Simulation summary

Tl3AgMg2F9 in C2/m by r²SCAN → formation energy per atom -2.56 eV atom⁻¹
Ti$_2$RhPtGa$_2$ in P$\bar{6}$m2, #187 by r²SCAN → formation energy per atom -0.83 eV atom⁻¹
Tl3Np2TiS6 in C2/m by r²SCAN → formation energy per atom -1.39 eV atom⁻¹
Ni$_3$Ge$_4$ in C2/m, #12 by r²SCAN → formation energy per atom -0.19 eV atom⁻¹
TbBi2O4Cl in P4/mmm by r²SCAN → formation energy per atom -2.24 eV atom⁻¹
Sr$_2$Ag$_2$In in P4/mbm, #127 by r²SCAN → formation energy per atom -0.34 eV atom⁻¹
Sc8Se in P-62m by r²SCAN → formation energy per atom -0.40 eV atom⁻¹
CrN in Pmmn, #59 by r²SCAN → formation energy per atom -0.58 eV atom⁻¹; vs experiment: CrN (Fm-3m): formation enthalpy = -117 kJ/mol (298 K, Kubaschewski thermochemical tables)
NbI$_2$Br$_2$Cl in P$\bar{1}$, #2 by r2SCAN+rVV10 → formation energy per atom -0.92 eV atom⁻¹
Ta$_4$Nb$_3$Pd in P4/mmm, #123 by r²SCAN → formation energy per atom -0.07 eV atom⁻¹
CrFeNi3 in C2/m by r²SCAN → formation energy per atom 0.02 eV atom⁻¹
Zr2PdAl3 in P63/mmc by r²SCAN → formation energy per atom -0.76 eV atom⁻¹
C$_5$H$_4$O$_2$S$_3$ in P2$_1$/c, #14 by r2SCAN+rVV10 → formation energy per atom -0.11 eV atom⁻¹
V$_5$MoRu$_2$ in I4/mmm, #139 by r²SCAN → formation energy per atom -0.32 eV atom⁻¹
MgV$_8$O$_{20}$ in Pm, #6 by r2SCAN+U+rVV10 → formation energy per atom -2.34 eV atom⁻¹
Sr$_2$CaUN$_4$ in P2/m, #10 by r²SCAN → formation energy per atom -1.34 eV atom⁻¹
LaCr$_2$C$_2$ in I4/mmm, #139 by r²SCAN → formation energy per atom -0.12 eV atom⁻¹
MgCoF$_4$ in I$\bar{4}$2m, #121 by r2SCAN+U → formation energy per atom -3.02 eV atom⁻¹
Co9FeO20 in P-1 by r2SCAN+U+rVV10 → formation energy per atom -0.83 eV atom⁻¹
VCoNiGa in I$\bar{4}$m2, #119 by r²SCAN → formation energy per atom -0.29 eV atom⁻¹
Li$_2$PaWO$_6$ in P$\bar{1}$, #2 by r²SCAN → formation energy per atom -2.79 eV atom⁻¹
SnO(SO4) in C2/c by r²SCAN → formation energy per atom -1.51 eV atom⁻¹
Yb(SeO$_3$)Cl in Pnma, #62 by r²SCAN → formation energy per atom -2.02 eV atom⁻¹
Ba$_3$In$_3$Ga$_8$ in Immm, #71 by r²SCAN → formation energy per atom -0.43 eV atom⁻¹
Rh$_2$InGe in Pmmn, #59 by r²SCAN → formation energy per atom -0.50 eV atom⁻¹
Mo$_2$Zn$_9$Ga$_3$ in P$\bar{3}$m1, #164 by r²SCAN → formation energy per atom -0.12 eV atom⁻¹
RbScCr$_2$O$_8$ in P$\bar{3}$m1, #164 by r²SCAN → formation energy per atom -2.37 eV atom⁻¹
Rb$_2$AgPa$_2$Se$_6$ in C2/m, #12 by r2SCAN+rVV10 → formation energy per atom -1.39 eV atom⁻¹
Rb2BaNpSe4 in P2/m by r2SCAN+rVV10 → formation energy per atom -1.77 eV atom⁻¹
Sc$_5$HfRu$_6$ in Immm, #71 by r²SCAN → formation energy per atom -0.63 eV atom⁻¹
V$_2$Ni$_9$Al in P4/mmm, #123 by r²SCAN → formation energy per atom -0.28 eV atom⁻¹
La$_2$Mg$_{16}$Pd in R3m, #160 by r²SCAN → formation energy per atom -0.12 eV atom⁻¹